* Ir2SnSi2 (I4/mmm): r2SCAN+rVV10 bulk modulus B 168 GPa
* michenerite (BiPdTe): r²SCAN density 9.68 g/cc, ΔE vs. competing phases -29 meV/atom, atomization energy per atom 3.23 eV/atom, DOS at the Fermi level 0.46 per eV per atom; vs measured: density = 10 g/cm³ (michenerite, X-ray density, approximate)
* monoclinic Ba1 Cu2 Ge1 S2 Se2 (#5): r²SCAN r2SCAN-calculated ε_inf 6.46
* tetragonal manganese titanium nitride Mn3TiN4 (#123): r2SCAN, Reuss's bound at 300 K bulk modulus (Reuss bound) at 300 K calculated with r²SCAN 184.4 GPa
* Cu2WSe4 (I-42m): the study of doping limits (r2SCAN+rVV10, against HSE06's band edges) p-type doping limit above the VBM 0.06 eV, n-type Fermi-level pinning position below the conduction band edge 0.26 eV
* rhombohedral N1 P3 Sr6 (#148): r2SCAN+rVV10 formation energy per atom -1.1 eV/atom
* hexagonal rubidium scandium oxide RbSc15O4 (#194): r²SCAN (remark: the magnetic order is undecided) net magnetization 0.4 Bohr magnetons per atom
* tetragonal O12 Si4 Sr2 Th1 (#125): an optimally tuned hybrid (PBE-based, with a spin-orbit correction) calculated difference between the minimum direct gap and the fundamental gap with the optimally tuned hybrid functional 0.00 eV
* hexagonal Hf8W8C16H (#187), no spin: r²SCAN V/N 11 A^3/atom
* tetragonal magnesium copper silicide MgCu2Si2 (#139), (102)-oriented surface: r²SCAN surface energy γ 1.1 J m⁻²
* orthorhombic vanadium carbide V3C2 (#63): PBEsol net magnetization 0.0 Bohr magnetons per atom
* SrCaLaBiO6 (Pc): the study of doping limits (r2SCAN, against HSE06's band edges) n-type Fermi-level pinning position below the conduction band edge 1.40 eV, p-type doping limit above the VBM 1.87 eV
* tetragonal cerium manganese germanide CeMnGe (#129): the free ion's multiplets theoretical free-ion effective moment per f ion at 300 K 2.6 Bohr magnetons
* NbIr3Au2 (P-3m1): r²SCAN elastic shear modulus 87 GPa, Young's modulus (Y) 234 GPa
* HfPd2Zn2 (I4/mmm): PBEsol bulk modulus B 151 GPa
* tetragonal tantalum tungsten arsenide Ta2W2As (#99): r²SCAN Wulff-averaged surface energy 0.64 J m⁻², area fraction of the dominant facet family in the Wulff shape 81 %, particle flatness (Wulff model) 8.38, elongation of the equilibrium morphology 1, equilibrium morphology sphericity 0.48
* Ca7In2O10 (P-1), (103) surface: r²SCAN surface energy γ 0.7 J m⁻²
* W2N3 (P63/mcm), (10-13) surface: r²SCAN surface energy γ 2.5 J m⁻²
* D024 HfPd3, neutral V_{Pd} defect: r²SCAN change in net magnetic moment per vacancy 0.00 Bohr magnetons
* CuMg13HfTaMo4N20 (P21): r²SCAN elastic shear modulus 54 GPa, Young's modulus (Y) 141 GPa
* hexagonal C1 Si1 (#173): r²SCAN V/N 10 A^3/atom; vs measured: C1 Si1 (R3m): volume = 10.33 Å³/atom (diffraction)
* Sn2Ge2O7 (P-1): HSE06 calculated bandgap 3.1 eV
* monoclinic gallium titanium oxide GaTi15O32 (#6): r2SCAN+U V/N 11 A^3/atom
* trigonal cesium lithium niobium oxide CsLi17Nb18O36 (#147): r²SCAN bulk modulus B 132 GPa
* tetragonal niobium sulfide Nb5S4 (#87): r²SCAN density 6.33 g/cc, ΔE vs. competing phases 12 meV/atom, atomization energy per atom 5.91 eV/atom, DOS at the Fermi level 0.53 per eV per atom
* orthorhombic C2 N4 Sn1 (#60): r²SCAN density 3.16 g/cc, atomization energy per atom 5.23 eV/atom
* tetragonal Hf1 Se2 Si6 Ti1 Zr2 (#99), (001)-oriented surface: r²SCAN surface energy γ 0.3 J m⁻²
* orthorhombic Se1 Si1 (#63), (010)-oriented surface: r2SCAN+rVV10 E_vac − E_VBM 5.0 eV
* orthorhombic calcium lanthanum zirconium oxide CaLa2ZrO6 (#73): r²SCAN bulk modulus B 126 GPa
* hexagonal Ba1 Ge3 O9 Zr1 (#188), neutral V_{O} defect, O-rich: r²SCAN defect formation energy 3.5 eV
* monoclinic thallium gallium titanium oxide Tl9GaTi3O12 (#6): r²SCAN net magnetization 0.0 Bohr magnetons per atom
* tetragonal Zr-Zn-Al compound ZrZn3Al2 (#123): r²SCAN formation energy per atom -0.3 eV/atom